First-principles data

PET-OMAD-S (machine-learned potential) run on tungsten platinum silicide (WPt3Si4) (Pm) finished: lowest optical phonon at the zone centre (negative if imaginary) = 68.88 cm⁻¹
PET-OMat-S (machine-learned potential) run on yttrium iron silicide (YFe2Si2) (I4/mmm), under biaxial strain of -1% in the (001) plane finished: energy relative to the unstrained cell = 2.016 meV/atom, mean in-plane stress, positive in tension = -2.127 GPa
GGA-PBE run on TiVO4 (I-4m2), -1% biaxial strain in the (110) plane finished: net magnetic moment = 0.2 μB per atom
MACE-MPA-0 (machine-learned potential) run on In5AlP4As2 (P3m1) finished: formation energy = -0.3 eV per atom
PET-MAD-S 1.6 (machine-learned potential) run on sodium fluoride (NaF) (P6_3/mmc) finished: volume = 15 Å³ per atom [experimental value: NaF (Fm-3m): volume = 12.49 Å³/atom (341 K, diffraction)]
GGA-PBEsol run on Fe2CoMn (P4/mmm) finished: net magnetic moment = 0.1 μB per atom
r²SCAN run on titanium vanadium tungsten nitride (TiV2W3N6) (Imm2), uniaxial [001] strain of +1.5% finished: volume = 10 Å³ per atom
HSE06 run on indium nitride (InN), pressurized to 3 GPa finished: computed smallest direct gap = 0.819 eV [experimental value: InN (P63mc) at ambient pressure: band gap = 0.68 eV (300 K, direct)]
RPBE+D3 run on Ge3Si (P3m1) finished: formation energy = 0.0 eV per atom
GGA-PBEsol run on cadmium mercury selenide (Cd2HgSe3) (I-4m2) finished: lowest optical phonon at the zone centre (negative if imaginary) = 26.74 cm⁻¹
GGA-PBEsol run on aluminum gallium magnesium oxide (AlGaMgO4) (R3m), pressurized to 3 GPa finished: volume = 10 Å³ per atom
rev-vdW-DF2 run on Ga2InBN4 (P-6m2) finished: formation energy = 0.5 eV per atom
PET-MAD-S 1.6 (machine-learned potential) run on GeSi4C5 (Cm) finished: bulk modulus = 201 GPa
PET-OMat-S (machine-learned potential) run on intermetallic KNa3Ga6 (I4mm) finished: volume = 26 Å³ per atom
GGA-PBEsol run on lead zirconium tin oxide (Pb2ZrSnO6) (Amm2), under biaxial strain of -1% in the (100) plane finished: hole mass (harmonic mean over directions) = 0.644 m_e, energy relative to the unstrained cell = 2.703 meV/atom, mean in-plane stress, positive in tension = -2.820 GPa
GGA-PBE run on HfGeSi2O8 (I-4m2) finished: density = 5.769 g/cm³, mean distance to the nearest neighbour = 1.710 Å, lattice constant a = 6.445 Å, lattice constant c = 6.032 Å, mean distance from the Ge site to its 8 nearest neighbours = 2.136 Å
LDA run on MgO (Fm-3m), -1.5% biaxial strain in the (111) plane (remark: without LO-TO splitting) finished: highest zone-center phonon frequency = 434 cm⁻¹ [experimental value: unstrained MgO (rocksalt, Fm-3m): highest zone-centre phonon = 401 cm⁻¹ (powder, IR absorption)]
SCAN run on TiTaN2 (P-6m2), at 8 GPa finished: density of states within about 0.2 eV of the Fermi level = 0.409 states/eV per atom, mean Fermi velocity = 4.058 10⁵ m/s
GFN1-xTB (tight binding) run on titanium carbide (Ti8C5) (R-3m), uniaxial [0001] strain of -1.5% finished: energy relative to the unstrained cell = 2.042 meV/atom, uniaxial stress, positive in tension = -3.854 GPa
GGA-PBEsol run on chromium oxide (Cr3O) (P-31c), uniaxial [0001] strain of -1.2% (remark: doubtful) finished: mean transverse strain = 0.521 %
LDA (VWN) run on lithium platinum oxide (Li2PtO2) (Immm) finished: computed smallest direct gap = 1.868 eV
PET-OMAD-S (machine-learned potential) run on tantalum niobium phosphide (TaNb3P4) (Pm), uniaxial [001] strain of +1% finished: energy relative to the unstrained cell = 0.818 meV/atom, uniaxial stress, positive in tension = 1.693 GPa
PET-OMat-S (machine-learned potential) run on hexagonal MoP, pressurized to 2.5 GPa finished: volume = 14 Å³ per atom [experimental value: MoP (P-6m2) at ambient pressure: volume = 14.35 Å³/atom (diffraction)]
HSE06 run on potassium mercury oxide (K2HgO2) (I4/mmm) finished: computed smallest direct gap = 3.542 eV